Calculated properties

calcite-type GaBO₃ (R3̄c) by rVV10 => a-axis lattice constant 4.645 angstrom, unit cell dimension c 14.434 angstrom; vs expt.: a = 4.571, c = 14.192 Å (single crystal, 293 K, single-crystal X-ray diffraction)
K₃Mo₁₀O₃₀ (C2/m) by vdW-DF-cx => a-axis lattice constant 18.437 angstrom, b-axis lattice constant 7.553 angstrom, unit cell dimension c 9.976 angstrom, crystallographic angle β 118.36 deg
rock-salt KBr (Fm-3m) by revPBE+D3 => highest zone-centre mode frequency (LO/TO splitting included) 162 cm⁻¹, LO phonon frequency at Γ 162 cm⁻¹; vs expt.: zone-centre LO phonon = 163 cm⁻¹ (rock-salt, neutron scattering)
Ti₂SnC MAX phase by RPBE => elastic stiffness coefficient c33 241 GPa, elastic stiffness coefficient c44 86.9 GPa, elastic stiffness coefficient c66 85.2 GPa